{"formula": "TaVCSi", "sg": "R3m, No. 160", "case": "P = 10 GPa", "xc": "r2SCAN meta-GGA", "volume [Å³/atom]": 12}
{"formula": "L12 AuCu3", "sg": "Pm-3m", "case": "-0.8% biaxial strain in the (001) plane", "xc": "r2SCAN meta-GGA", "density [g/cm³]": 12.39, "mean distance to the nearest neighbour [Å]": 2.622, "shortest distance from Au to its first shell of neighbours [Å]": 2.622, "longest distance from Au to its first shell of neighbours [Å]": 2.647, "strain normal to the (001) plane [%]": 1.119}
{"formula": "rock salt europium telluride", "experimental value": "bulk modulus 35.7 GPa (77.6 K)", "xc": "MACE-MPA-0 (machine-learned potential)", "bulk modulus [GPa]": 39}
{"formula": "B2 ruthenium aluminide", "sg": "Pm-3m, No. 221", "case": "(001) plane strained biaxially by -1.2%", "experimental value": "unstrained RuAl (Pm-3m): volume 13.39 Å³/atom (diffraction)", "xc": "r2SCAN meta-GGA", "volume [Å³/atom]": 13}
{"formula": "AlH3", "sg": "R-3c", "case": "+1% uniaxial strain along [0001]", "experimental value": "unstrained AlH3 (Pnnm): volume 9.52 Å³/atom (293 K, diffraction)", "xc": "DFT-LDA", "volume [Å³/atom]": 8}
{"formula": "ordered Ge0.5Si0.5O2", "sg": "C2, No. 5", "case": "P = 6 GPa", "xc": "PBE0@PBE", "calculated smallest direct gap [eV]": 7.134}
{"formula": "WTiSi4", "sg": "F222, No. 22", "case": "(001) plane strained biaxially by +1.6%", "xc": "DFT (PBEsol)", "volume [Å³/atom]": 14}
{"formula": "Ni3MgO4", "sg": "Pm-3n", "xc": "r2SCAN meta-GGA", "density of states within about 0.4 eV of the Fermi level [states/eV per atom]": 0.238}
{"formula": "zinc blende cadmium telluride", "case": "uniaxial strain ε = +1.6% along [001]", "experimental value": "unstrained CdTe (cubic, F-43m): band gap 1.44 eV (direct)", "xc": "GW (G0W0@PBE)", "calculated smallest direct gap [eV]": 1.207}
{"formula": "AlGaZnO4", "sg": "R3m", "xc": "DFT-LDA", "volume [Å³/atom]": 10}
{"formula": "SnPb2Si3Ge6", "sg": "P31m", "case": "-1.6% biaxial strain in the (0001) plane", "xc": "PET-OMat-S (machine-learned potential)", "volume [Å³/atom]": 26}
{"formula": "NiCo2FeB4", "sg": "Pm, No. 6", "case": "(100) plane strained biaxially by -4.5%", "xc": "MACE-MPA-0 (machine-learned potential)", "energy relative to the unstrained cell [meV/atom]": 48.37, "mean in-plane stress, positive in tension [GPa]": -23.05}
{"formula": "lutetium phosphate", "sg": "P6_222, No. 180", "experimental value": "LuPO4 (I41/amd): band gap 8.3 eV", "xc": "TPSS", "calculated band gap [eV]": 5.6}
{"formula": "CdHgSeTe", "sg": "R3m", "case": "+1% biaxial strain in the (0001) plane", "xc": "DFT (PBE)", "lowest optical phonon at the zone centre (negative if imaginary) [cm⁻¹]": 26.43}
{"formula": "Al4Ni3Pt", "sg": "P4/mmm, No. 123", "xc": "MACE-MPA-0 (machine-learned potential)", "volume [Å³/atom]": 13}
{"formula": "Y2SSe2", "sg": "P-6m2, No. 187", "xc": "DFT (PBE)", "remark": "doubtful", "electron effective mass [m_e]": 0.84}
{"formula": "Mg2Zn5O7", "sg": "Cm", "xc": "DFT (PBEsol)", "volume [Å³/atom]": 12}
{"formula": "CuCoTi2", "sg": "P4/mmm, No. 123", "xc": "PET-OMat-S (machine-learned potential)", "shear modulus (Hill average) [GPa]": 39.70, "Young's modulus (Hill average) [GPa]": 109.3, "elastic constant C11 [GPa]": 225.6, "elastic constant C12 [GPa]": 83.37, "elastic constant C13 [GPa]": 132.4, "elastic constant C33 [GPa]": 174.8}
{"formula": "Bi2O2Se", "sg": "I4/mmm", "case": "+1.6% biaxial strain in the (110) plane", "xc": "PBEsol+D3", "calculated band gap [eV]": 0.4}
{"formula": "MgZnTe2", "sg": "R3m", "xc": "LAK", "calculated smallest direct gap [eV]": 2.220}
{"formula": "Al3VO6", "sg": "R3, No. 146", "case": "(0001) plane strained biaxially by -3%", "xc": "DFT (PBE)", "largest spin moment on one atom [μB]": 1.462, "mean in-plane stress, positive in tension [GPa]": -15.70}
{"formula": "hexagonal FeLuO3", "sg": "P6_3cm, No. 185", "case": "uniaxially strained by -2.4% along [0001], zero transverse strain", "xc": "DFT (PBE)", "remark": "doubtful", "density of states within about 0.4 eV of the Fermi level [states/eV per atom]": 0.537, "spin polarisation near the Fermi level [%]": -16.07}
{"formula": "anduoite (ruthenium diarsenide)", "case": "uniaxial strain ε = -0.75% along [010]", "xc": "PBE+SOC", "remark": "doubtful", "hole mass (harmonic mean over directions) [m_e]": 0.185}
{"formula": "perovskite-type VCdO3", "xc": "MACE-MPA-0 (machine-learned potential)", "volume [Å³/atom]": 11}
{"formula": "Pt2ThSi2", "sg": "I4/mmm, No. 139", "xc": "r2SCAN meta-GGA", "remark": "without LO-TO splitting", "highest zone-center phonon [cm-1]": 413}
{"formula": "HfZr2TiO8", "sg": "P-42m", "case": "+1.5% uniaxial strain along [001]", "xc": "DFT (PBE)", "calculated band gap [eV]": 3.4}
{"formula": "BiFeSrBaO6", "sg": "F-43m, No. 216", "case": "(001) plane strained biaxially by +3.6%", "xc": "DFT-LDA", "remark": "not the ground state", "largest spin moment on one atom [μB]": 2.526}
{"formula": "Ru2PdIrSi2", "sg": "P-6m2", "xc": "MACE-MPA-0 (machine-learned potential)", "volume [Å³/atom]": 14}
{"formula": "ZrTiGeSi3", "sg": "C2", "case": "-3% biaxial strain in the (001) plane", "xc": "PW91", "density of states within about 0.2 eV of the Fermi level [states/eV per atom]": 0.365}
{"formula": "RuCoSi4", "sg": "I4_1/amd, No. 141", "xc": "DFT (PBEsol)", "density of states within about 0.4 eV of the Fermi level [states/eV per atom]": 0.492}
{"formula": "MnAuSi", "sg": "F-43m, No. 216", "xc": "PET-OMat-S (machine-learned potential)", "shear modulus (Hill average) [GPa]": 23.96, "Young's modulus (Hill average) [GPa]": 66.47, "elastic constant C11 [GPa]": 116.8, "elastic constant C12 [GPa]": 89.14, "elastic constant C44 [GPa]": 34.64, "Poisson's ratio (Hill average)": 0.387}
{"formula": "Sn3TiS4Te4", "sg": "R3m, No. 160", "case": "-2.4% biaxial strain parallel to (0001), zero out-of-plane strain", "xc": "DFT (PBEsol)", "density of states within about 0.4 eV of the Fermi level [states/eV per atom]": 0.433, "energy relative to the unstrained cell [meV/atom]": 5.997, "mean in-plane stress, positive in tension [GPa]": -1.286}